First-principles data

Ga2ZnCuBa8N8 (space group P-1, No. 2) was studied in optB86b-vdW, where its magnetization M equals 0.00 μB/atom.
Within r2SCAN, Li2WO4 (space group P2/c) is found to have an average volume per atom of 10.5 Å3/atom. As measured, Li2WO4 (C2/c) has a volume of 10.36 Å³/atom (diffraction).
the magnesium palladium boride MgPd3B (space group I4/mcm, No. 140) was studied in r2SCAN, where its magnetization M equals 0.00 μB/atom.
Within r2SCAN, BeSi2O5 (space group P2/c) is found to have an incompressibility of 79 GPa.
Within phonons alone in PBEsol, with the spins held in order, at 300 K, intermetallic Fe3Co2Sn (space group P-3m1, No. 164) is found to have an intrinsic (phonon-limited) resistivity ρ at 300 K of 8.34 micro-ohm cm and an electron mean free path due to electron-phonon scattering at 300 K of 19.8 nm.
Within r2SCAN, the molybdenum technetium silicide Mo3Tc2Si3 (space group Fmmm, No. 69) is found to have an incompressibility of 262 GPa.
a Sn6MgGe7Te14(2-1-13) slab (space group R3, No. 146) was studied in r2SCAN+rVV10, where its surface energy γ equals 0.37 J/m².
Within r2SCAN, the bismuth titanium fluoride Bi8TiF6 (space group Pmmn, No. 59) is found to have a heat of formation of -1.62 eV atom⁻¹.
Within r2SCAN, Mg2MoO4 (space group Fd-3m) is found to have an average volume per atom of 11.1 Å3/atom.
Sm2B4O9 (space group P-1, No. 2) was studied in an optimally tuned hybrid (remark: 4f levels left out), where its theoretical bandgap energy equals 8.52 eV.
YbMg2Nb6O11 (space group P-3m1) was studied in r2SCAN, where its shear modulus equals 93 GPa and its elastic modulus equals 241 GPa.
Ca7Si2Bi2 (space group R-3m, No. 166) (temperature: 900, bands: hse06, carriers: holes, doping: 19) was studied in r2SCAN's bands fitted to HSE06's (with spin-orbit coupling), where its bandgap of the input band structure (HSE06 with SOC) equals 0.76 eV.
SbSiTe3 (space group R-3, No. 148) was studied in r2SCAN+D4, where its heat of formation equals -0.14 eV atom⁻¹.
Within r2SCAN+rVV10, the thallium tantalum niobium sulfide Tl2TaNb2S6 (space group R32, No. 155) is found to have a current spin polarization (I_maj − I_min)/(I_maj + I_min) of 0.00 %, an RMS Fermi velocity vF,rms of 3.70 10⁵ m/s, a min. plasma freq. over all directions of 0.24 eV, a resistivity–MFP product of 42.9 10⁻¹⁶ Ω m², a best-axis resistivity scaling figure of merit ρ0 × λ of 28.7 10⁻¹⁶ Ω m² and a free-carrier plasma frequency along the direction where it is highest of 2.55 eV.
Within phonons alone in r2SCAN, at 300 K, intermetallic Lu3PtAu2Sn3 (space group Imm2, No. 44) is found to have an electron λ_mfp (300 K, r2SCAN) of 13.6 nm.
Within r2SCAN, a TaBO4(100) slab (space group I4_1/a, No. 88) is found to have a surface energy γ of 0.77 J/m².